Computed values

Rb₄AlGa₃Si₂Ge₂ (Imm2) (under uniaxial strain of +2.4% in the [001] direction) was studied in DFT (r2SCAN), where its cell parameter a equals 4.207 Å, its unit-cell parameter b equals 23.11 Å, its cell parameter along the c axis equals 7.495 Å, its crystal density equals 3.552 g/cm³, its mean NN distance equals 2.892 Å and its smallest first-neighbour distance of rubidium equals 3.774 Å.

Within SOGGA, BaAg2Br8 (I422) is found to have a lowest optical-branch frequency at the BZ center (negative for an imaginary mode) of 34.10 cm-1.

Within r2SCAN+rVV10, Fe₂BiSbO₈ (Immm) is found to have a net spin moment of 0.00 μB/atom.

D03 Cu₃Al ((111) plane strained biaxially by +1%) was studied in EAM (force field), where its cell volume per atom equals 13.4 Å³/atom.

Mg2HfTiN4 (P2/m) was studied in PET-OMat-S (machine-learned potential), where its cell volume per atom equals 10.7 Å³/atom.

Within MN12-SX, AlB₂N₃ (Cmc2₁) (P = 12 GPa) is found to have a computed Eg of 5.89 eV.

Within r2SCAN+rVV10, HgGa₄P₄Te (R3m) ((0001) plane strained biaxially by -3.6%) is found to have a computed Eg of 0.00 eV.

ScZrV₂P₂ (I4mm) was studied in DFT (r2SCAN), where its cell volume per atom equals 15.3 Å³/atom.

CsLi2AsBr6 (R-3) was studied in DFT-PBEsol, where its static relative permittivity equals 9.9.

Within PET-MAD-S 1.6+D3(BJ) (machine-learned potential), silicon(IV) iodide (I4̄2m) is found to have a cell volume per atom of 42.1 Å³/atom. Experiment gives SiI4 (Pa-3) a volume of 42.98 Å³/atom (diffraction).

Within DFT (r2SCAN), Al₃PAs₂ (I4̄m2) (P = 3 GPa) (remark: without LO-TO splitting) is found to have an ω_max(Γ) of 450 cm-1.

Within TASK, ScGaAlN₃ (I4mm) (P = 8 GPa) is found to have a computed minimum direct band gap of 1.630 eV.

ZnLi₃ (Pm3̄m) (constrained to the ZnAg₃ lattice) was studied in DFT (LDA) (remark: without LO-TO splitting), where its ω_max(Γ) equals 417 cm-1.

GdIr₂Ga₂ (I4/mmm) (under uniaxial strain of +1% in the [001] direction) was studied in DFT (r2SCAN) (remark: without LO-TO splitting), where its ω_max(Γ) equals 255 cm-1.

delafossite YCuO2 (R-3m) was studied in r2SCAN+SOC, where its computed Eg equals 2.89 eV. As measured, YCuO2 (phase not stated) has an optical gap of 3.5 eV.

Within rev-vdW-DF2, CuCoP (F4̄3m) is found to have a cell volume per atom of 12.3 Å³/atom.

Within DSH, Ba₂ZnH₆ (P3̄m1) ((0001) plane strained biaxially by -1.2%) is found to have a computed Eg of 3.31 eV.

Within DFT-PBEsol, Cs3RbBr3I (Amm2) is found to have an electron effective mass of 0.36 m0.

Within PET-OMat-S (machine-learned potential), Y₂Pt₂Ni (Immm) (remark: without LO-TO splitting) is found to have an ω_max(Γ) of 231 cm-1.

Within DFT-PBEsol, SrPbSeO₆ (P312) (constrained to the SrPbTeO₆ lattice) is found to have a lowest optical-branch frequency at the BZ center (negative for an imaginary mode) of 93.12 cm-1.

Within PET-MAD-S 1.6+D3(BJ) (machine-learned potential), RaSrBr₄ (R3̄m) ((0001) plane strained biaxially by +2%) is found to have a cell volume per atom of 37.2 Å³/atom.

silver(I) dicyanamide (Cmcm) was studied in DSH, where its computed minimum direct band gap equals 6.178 eV.

ordered NiTe₀.₂₅S₀.₇₅ (Pm) (under uniaxial strain of +0.75% in the [100] direction) was studied in optB88-vdW, where its computed Eg equals 0.00 eV.

Within PET-OMAD-S (machine-learned potential), NaAlSe2 (I-42d) is found to have a cell volume per atom of 25.8 Å³/atom. Measurements on NaAlSe2 (C2/c) find a volume of 24.88 Å³/atom (diffraction).